Formula & Space group & Theory & Result & lab value \\
\hline
trirutile cobalt tantalate & - & DFT (PBE) & volume 11.7 Å³ per atom & volume 11.43 Å³/atom (diffraction) \\
V4O7 & P-1 & r²SCANh & Debye temperature 699 K & Debye temperature 729 K \\
zinc-blende InP & F-43m & revTPSS & longitudinal speed of sound 4.70 km/s; transverse speed of sound 2.54 km/s; Debye temperature 283 K & longitudinal speed of sound 5.13 km/s, transverse speed of sound 3.08 km/s, Debye temperature 321 K \\
Nb2CAs MAX phase & - & r²SCANh & lattice constant a 3.335 Å; lattice constant c 11.840 Å & a = 3.324 Å (powder, X-ray diffraction) \\
trigonal sodium sulfite & P-3, no. 147 & revPBE & lattice constant a 5.619 Å; lattice constant c 6.433 Å & a = 5.45, c = 6.14 Å (G3_2) \\
rhombohedral lithium nitrate & R-3c, no. 167 & rVV10 & lattice constant a 4.696 Å; lattice constant c 14.955 Å & a = 4.692, c = 15.215 Å (single crystal, single-crystal X-ray diffraction) \\
orthorhombic bismuth selenoiodide & Pnma, no. 62 & rVV10 & energy of formation -0.41 eV per atom & formation enthalpy -0.355 eV per atom (at 298 K, by electromotive force measurements) \\
tetragonal strontium tungstate & - & revPBE+D3 & energy of formation -2.62 eV per atom & formation enthalpy -398.3 kcal/mol (298 K) \\
monoclinic BiVO2(SeO3)2 & P2_1/c, no. 14 & r²SCANh & calculated band gap 3.36 eV & - \\
beta-pyrochlore KOs2O6 & - & r2SCAN meta-GGA & energy of formation -1.31 eV per atom & - \\
L12 PdCu3 & Pm-3m, no. 221 & B3LYP & volume 13.5 Å³ per atom & volume 12.56 Å³/atom (diffraction) \\
titanium nitride & - & BEEF-vdW, with its ensemble's spread & energy of formation -1.64 eV per atom & formation enthalpy -336 kJ/mol (NaCl type, 298 K) \\